Calculated properties

Compound; Symmetry; System; Theory; Volume per atom [Å³ per atom]; experiment
Sr2SCl2; P63mc, No. 186; -; DFT-r2SCAN; 30.3; -
RbVO3; P21/m, No. 11; no spin; r2SCAN+U; 18.8; RbVO3 (Pbcm): volume 17.18 Å³/atom (diffraction)
CdHfO3; R3c, No. 161; -; DFT-r2SCAN; 12.8; -
Cs2RuAsH6; P-3m1, No. 164; -; DFT-r2SCAN; 17.6; -